When the Ca₃InO(211) surface [Pm3̄m] is calculated with DFT-r2SCAN, the vacuum work function is 2.82 eV. We ran DFT-HSE06 on In₂GaAs₃ [I4̄m2] and found that its theoretical direct gap Eg^dir is 0.51 eV and its theoretical band gap with SOC is 0.38 eV. We ran DFT-HSE06 on cubic InP [F4̄3m] and found that its theoretical Eg is 1.36 eV. Experiment gives InP (F-43m) a band gap of 1.35 eV (300 K). We ran r²SCAN+rVV10 on NaGaS2 [C2/c] and found that its D_calc is 3.05 g/cm3 and its cohesion energy is 3.71 eV atom⁻¹. When Th₄MnFe₃Si₄ [P4̄2m] is calculated with DFT-r2SCAN, the cell volume per atom is 19.5 Å³ per atom. We ran r²SCAN+rVV10 on Pt₂InP [P4̄m2] and found that its theoretical Eg is 0.00 eV. When SrSn3(PO4)4 [P21] is calculated with DFT-PBEsol, the shear modulus is 38 GPa and the modulus of elasticity in tension is 92 GPa. When Zn₂Ga₂S₅ [C2] is calculated with r²SCAN+rVV10, the ΔEf is -0.89 eV atom⁻¹. We ran DFT-r2SCAN on the Li₃Fe₄Ir₈Si(111) surface [Pm3̄m] and found that its E_surf is 2.57 J/m^2. When a neutral oxygen vacancy in GaIrO₄ [Cmmm] (in the oxygen-rich limit) is calculated with DFT-r2SCAN, the E_form is 2.88 eV. When CaBiO(PO₄) [P2₁/c] is calculated with DFT-HSE06, the theoretical Eg is 5.39 eV. We ran r²SCANh on TlBi23Al8O48 [P1] and found that its theoretical band gap with SOC is 3.16 eV, its D_calc is 8.08 g/cm3 and its decomposition energy ΔEd (compound minus competing phases) is 62 meV/atom. We ran DFT-r2SCAN on Ca₃Gd₁₀Zr₃S₂₄ [P2/m] and found that its D_calc is 4.44 g/cm3, its decomposition energy ΔEd (compound minus competing phases) is 142 meV/atom and its cohesion energy is 5.48 eV atom⁻¹. When Ba₃Zr₂S₇ [Cmcm] is calculated with DFT-HSE06, the theoretical Eg is 1.48 eV. In experiments on Ba3Zr2S7 (P42/mnm), the band gap is 1.28 eV (single crystal, 295 K, photoluminescence peak). When NaGa2Mo6N9 [P-6] is calculated with DFT-r2SCAN, the total magnetic moment per atom is 0.00 μB per atom. We ran DFT-r2SCAN on KPt₄Cu [P6̄m2] and found that its total magnetic moment per atom is 0.00 μB per atom. When ZnInAl₂AsSe₄ [C2] is calculated with r²SCAN+rVV10, the cell volume per atom is 24.7 Å³ per atom. When ScAsO₃ [R3̄] is calculated with DFT-r2SCAN, the electronic contribution to the dielectric constant from r2SCAN is 3.67. When the Ba₂HfO₄(001) surface [I4/mmm] is calculated with DFT-r2SCAN, the ionization potential (semilocal DFT) is 3.85 eV and the semilocal electron affinity χ = E_vac − EC is 0.01 eV. We ran r²SCAN+rVV10 on Mg₃Si₂B₁₄ [Pm] and found that its cell volume per atom is 10.3 Å³ per atom. We ran LAK on Mg₁₄Zn₁₅Al₂Si₂₉P₆₀ [I4̄] and found that its cell volume per atom is 20.2 Å³ per atom. When Zn₂SnGe₂O₈ [C2/c] is calculated with DFT-r2SCAN, the D_calc is 5.99 g/cm3 and the cohesion energy is 4.52 eV atom⁻¹. When Ag₂MgGeO₄ [I4̄] is calculated with DFT-r2SCAN, the cell volume per atom is 13.7 Å³ per atom. We ran r²SCAN+U on RhVO₄ [Cmcm] and found that its total magnetic moment per atom is 0.00 μB per atom.